Computed values

[vdW-DF2] body-centered tetragonal In, +1.6% axial strain along [110] at fixed cross-section: density of states within about 0.2 eV of the Fermi energy = 0.677 states/eV per atom, mean carrier speed at the Fermi energy = 10.38 10⁵ m/s, isotropically averaged Drude plasma energy = 7.819 eV, directionally averaged resistivity–mean free path product = 9.270 10⁻¹⁶ Ω m² [lab value: unstrained In (I4/mmm): plasma energy = 10.9 eV (unrestricted Drude plus two-Lorentz fit)]
[r2SCAN] La2PdZnAs2O2 in P-4m2, +1.6% axial strain along [100] at fixed cross-section: lowest optical-branch frequency at the BZ center (negative for an imaginary mode) = 47.79 1/cm
[PBEsol] NaBeP in P4/nmm: lowest optical-branch frequency at the BZ center (negative for an imaginary mode) = 152.3 1/cm, average ε∞ = 7.560, average lattice thermal conductivity at room temperature = 10.32 W m-1 K-1, in-plane (⊥ c) lattice thermal conductivity at room temperature = 13.12 W m-1 K-1, c-axis component of the lattice thermal conductivity tensor at room temperature = 4.713 W m-1 K-1, average κL at room temperature (isotopically pure) = 10.32 W m-1 K-1
[PBEsol] B7NP6 in I-4m2, uniaxial strain ∥ [001]: -3.6%: total energy per atom referenced to zero strain = 14.51 meV/atom, axial stress under uniaxial loading (tensile positive) = -11.73 GPa
[LDA] SnPt2S4Se2 in P3m1: harmonic average of the effective mass of holes over crystal directions = 1.253 m_e
[SevenNet-0 (machine-learned potential)] Bi2AlO4F in C2/m: E_form = -1.90 eV per atom
[HISS] Pb5S4Se in I4/mmm: calculated minimum direct energy gap = 0.906 eV, harmonic average of the effective mass of holes over crystal directions = 0.143 m_e
[PBEsol] LaNbO4 in I41/a, uniaxial strain ∥ [001]: -3%: lowest optical-branch frequency at the BZ center (negative for an imaginary mode) = 86.37 1/cm, average ε∞ = 4.844, mean long-wavelength refractive index = 2.201, birefringence (ne − no) = -0.063 [lab value: unstrained LaNbO4 (C2/c): refractive index = 2.2 (at 589 nm, greatest principal value)]
[DD-r2SCANH] Fr2NbOF5 in I4mm, uniaxial strain ∥ [100]: -4.5%: calculated band-gap energy = 9.15 eV
[r2SCAN] In2Te in Cmcm, (100) plane strained biaxially by -1% (remark: without LO-TO splitting): highest optical phonon frequency at Γ = 110 1/cm
[r2SCAN] Cs2K2ZnP2 in R-3m, +1.5% biaxial strain in the (11-20) plane, other dimensions held: total energy per atom referenced to zero strain = 1.954 meV/atom, half-trace of the in-plane stress tensor (compression negative) = 0.521 GPa
[r2SCAN] NaCuS in F-43m: conduction-band effective mass = 0.14 m_e
[PET-OMat-S (machine-learned potential)] half-Heusler NaZnSb: atomic volume = 24.1 Å3/atom [lab value: NaZnSb (P4/nmm): volume = 24.61 Å³/atom (diffraction)]
[HLE16] KAgF2 in P63/mmc: conduction-band effective mass = 0.79 m_e
[PBEsol] MgGeTe2 in R-3m: bulk modulus = 53 GPa
[r2SCAN] CuRh2 in I4/mmm: E_form = 0.07 eV per atom
[N12] Ga4Te2SeS in R3m: harmonic average of the effective mass of holes over crystal directions = 0.372 m_e
[r2SCAN] spinel Mg2SiO4, (001) plane strained biaxially by -3.6%: total energy per atom referenced to zero strain = 32.39 meV/atom, half-trace of the in-plane stress tensor (compression negative) = -16.48 GPa
[PET-OMat-S (machine-learned potential)] Pd4ZnGaP in P4/mmm: elastic stiffness c44 = 40.92 GPa, polycrystalline Poisson's ratio ν (Hill average) = 0.364, polycrystalline P-wave velocity = 4.631 km/s, polycrystalline transverse sound velocity = 2.141 km/s, Debye temperature ΘD from the average sound velocity = 290.4 K
[AM05] Pb2In2O5 in P4/mmm: lowest optical-branch frequency at the BZ center (negative for an imaginary mode) = -173.8 1/cm
[r2SCAN] Cu2InGaO4 in C2/m: E_form = -1.39 eV per atom
[PBEsol+D3(BJ)] CsZn4P3 in P4/mmm, uniaxial strain ∥ [001]: -1.2%: total energy per atom referenced to zero strain = 0.470 meV/atom, axial stress under uniaxial loading (tensile positive) = -0.579 GPa
[HSE06] KSrBiBr6 in P312 (remark: doubtful): conduction-band effective mass = 1.06 m_e
[HISS] CsNaK2I4 in P2/m: atomic volume = 45.9 Å3/atom